Calculated properties

1. B3AsSe3S3 [Pa-3]: HSE06 calculated band gap 3.16 eV
2. TlIn3Br4 [Pmm2]: DD-RSH-CAM with spin-orbit coupling calculated band gap 1.66 eV
3. NaLi2AuS2 [Ibam]: HSE06 calculated band gap 3.37 eV
4. TiVN3 [Cc]: HSE06 calculated band gap 2.25 eV
5. layered LiTiO2 [R-3m]: PBEsol calculated band gap 0.00 eV
6. CoAl3O6 [R3]: r2SCAN calculated band gap 2.43 eV
7. BiPO4 [C2/c]: r2SCAN+rVV10 calculated band gap 4.12 eV; vs lab value: BiPO4 (phase not stated): band gap = 3.7 eV
8. RhSbTe [Pca2_1]: HSE06 calculated band gap 0.66 eV
9. Tl2AsF5 [Fmm2]: G0W0 with spin-orbit coupling calculated band gap 5.60 eV
10. Hg3TeO6 [Ia-3]: HSE06 calculated band gap 2.54 eV
11. SrTe [F-43m]: HSE06 calculated band gap 3.56 eV; vs lab value: SrTe (Fm-3m): smallest direct gap = 3.6 eV (optical spectroscopy)
12. Sr(OH)2 [Pnma]: HSE06 calculated band gap 5.92 eV
13. NaB5C [I4/mmm]: r2SCAN calculated band gap 1.32 eV
14. PtCu3Ga8 [P4/mmm]: LDA calculated band gap 0.00 eV
15. SrIrH7 [P21212]: HSE06 calculated band gap 4.16 eV
16. SnSe [Pnma]: HSE06+D3 calculated band gap 0.75 eV; vs lab value: band gap = 0.88 eV (B29)
17. CaSnTe2 [R-3m]: HSE06 calculated band gap 1.52 eV
18. MoAs2Te2 [P3m1]: DD-r2SCANH with spin-orbit coupling calculated band gap 1.23 eV
19. Rb2InBrCl2 [Immm]: HSE06 calculated band gap 3.63 eV
20. Tl4ZnCl6 [Pmn2_1]: HSE06 calculated band gap 3.68 eV
21. SnI2 [P4_2/mmc]: HSE06 calculated band gap 1.83 eV; vs lab value: SnI2 (C2/m): band gap = 2.4 eV
22. CsSrAs [P4/nmm]: HSE06 calculated band gap 1.62 eV
23. HfSeS2 [P2_1/m]: HSE06 calculated band gap 1.67 eV
24. Ti4CdInC2 [P-6m2]: r2SCAN calculated band gap 0.00 eV